Simulation summary

DFT (PBEsol) run on ordered GaAs₀.₁₂₅Sb₀.₈₇₅ [#3], neutral antisite Sb on the Ga sublattice (site 2 of 4), 32-atom host supercell, chemical potentials taken from the elemental phases finished: formation enthalpy = 1.74 eV
r2SCAN meta-GGA run on NiCu₃Al₆(112̄0) [#156], 8.2 Å thick finished: surface energy γ = 1.29 J/m²
HSEsol run on Pd9GaSn2 [I4mm], neutral Sn vacancy (site 2 of 2), 24-atom cell finished: D(E) averaged from about 0.4 eV below to about 0.4 eV above EF = 0.452 states/eV per atom
r2SCAN meta-GGA run on D03 Fe₃Ga finished: lattice parameter a = 5.795 Å [experiment: a = 5.812 Å]
DFT (PBEsol) run on epsilon-Co₃N, O substitutional on N, 1 out of 6 finished: substitution energy = -0.02 eV
BLYP run on La₃IrSn₃Ge₂(101̄0) [#189], 13.2 Å thick (remark: doubtful: the cells may differ in a second way, such as a distortion that only some of them made, so their differences needn't come from the stated change) finished: vacuum work function = 2.01 eV
r2SCAN+rVV10 run on Y₂CoAl₄Ge₂(101) [#139], 8.0 Å thick finished: D(E) averaged from about 0.2 eV below to about 0.2 eV above EF = 0.577 states/eV per atom
SCAN+rVV10 run on TiAl₇ [#10] finished: D(E) averaged from about 0.4 eV below to about 0.4 eV above EF = 0.450 states/eV per atom
r2SCAN meta-GGA run on Co₂GaGe [#225] finished: magnetic moment per atom = 0.35 μB/atom
DFT (PBEsol) run on YScCS [#186], N substitutional on C, 1 out of 8 finished: D(E) averaged from about 0.4 eV below to about 0.4 eV above EF = 0.145 states/eV per atom
DFT (PBEsol) run on YAlO₃(010) [#26], 11.3 Å thick finished: surface energy γ = 1.36 J/m²
HSE06 hybrid DFT run on Fe₂RuB₃ [#155] finished: D(E) averaged from about 0.4 eV below to about 0.4 eV above EF = 0.266 states/eV per atom, arithmetic mean of the Voigt and Reuss shear moduli = 203.4 GPa, isotropic Young's modulus in the Voigt–Reuss–Hill (VRH) scheme = 506.1 GPa, frequency of the highest optical mode at Γ in the computed cell = 673.2 cm-1, ΔH_mix relative to RuB (P6̄m2) and FeB (P6̄m2) = 47.94 meV/atom, Poisson's ratio νH in the Hill approximation = 0.244